Calculations on monoclinic samarium niobate (space group C2/c) with HSEsol yield a static relative permittivity of 19. As measured, SmNbO4 (C2/c) has a static permittivity of 17.3 (polycrystal, 95.6% dense, Hakki-Coleman microwave resonator).

With r2SCAN, we obtain for melilite-type dicalcium magnesium disilicate an average volume per atom of 13 A^3/atom. When it is measured, the volume is 12.81 Å³/atom (297 K, diffraction).

Calculations on calcite-type cadmium carbonate with BLYP yield a C33 of 90.2 GPa, a C44 of 27.2 GPa and a C66 of 38.1 GPa.

Calculations on hexagonal terbium indate (space group P6_3cm) with RPBE yield an average volume per atom of 15 A^3/atom. In the lab, TbInO3 (P63cm) shows a volume of 14.14 Å³/atom (273 K, diffraction).

Calculations on infinite-layer NiLaO2 with BEEF-vdW yield an average volume per atom of 14 A^3/atom.

With revPBE+D3, we obtain for C1b NiMnSb (remark: D3 may have made this false) a magnetization M of 1.3 μ_B/atom. When NiMnSb (F-43m) is measured, the saturation moment per atom is 1.31 μB (cubic).

Calculations on CoTa2O6 (space group P42/mnm) (on the r2SCAN+U structure) with HSE06 (remark: on the structure from r²SCAN+U) yield an ε_inf of 4.81.

With r2SCAN, we obtain for A15 IrCr3 a cell parameter a of 4.716 angstrom. In the lab, it shows a = 4.668 Å (A15).

With PBE+D3, we obtain for AlB2-type chromium diboride (remark: in its own antiferromagnetic order) a magnetization M of 0.0 μ_B/atom.

Calculations on perovskite barium zirconium sulfide (space group Pnma) with optB86b-vdW yield a cell parameter a of 7.102 angstrom, a unit cell dimension b of 9.974 angstrom and a c-axis lattice parameter of 6.981 angstrom. Experiment gives BaZrS3 (Pnma) a = 7.064, b = 9.984, c = 7.022 Å (powder X-ray diffraction, on the paper's own axes).

Calculations on ilmenite NiTiO3 (space group R-3) with PBEsol+U (remark: on the crystal relaxed again in that, with a U of 6.2 eV on Ni) yield a static relative permittivity of 20. Experimentally, it has a static permittivity of 18 (ceramic).

With PBE0, we obtain for CrS (space group C2/c) a spin magnetic moment of Cr of 3.41 Bohr magnetons. Experimentally, it has an ordered moment of 3.4 μB (monoclinic, for Cr, neutron diffraction).

Calculations on monoclinic copper diphosphide (space group P2_1/c) with MS2 yield an average volume per atom of 16 A^3/atom. When it is measured, the volume is 16.14 Å³/atom (diffraction).

Calculations on ilmenite ferrous titanate with vdW-DF3-opt2 yield an E_f of -2.4 eV/atom. Measurements on it find a formation enthalpy of -288.5 kcal/mol (ilmenite).

Calculations on calomel (dimercury dichloride) with PBE0 yield a calculated energy band gap of 4.7 eV. When HgCl (I4/mmm) is measured, the band gap is 3.5 eV.

Calculations on orthorhombic Mn3B4 (space group Immm) with PBE yield a cell parameter a of 2.951 angstrom, a unit cell dimension b of 2.980 angstrom and a c-axis lattice parameter of 12.653 angstrom. Measurements on Mn3B4 (Immm) find a = 2.96, b = 3.032, c = 12.86 Å (diffraction, on the paper's own axes).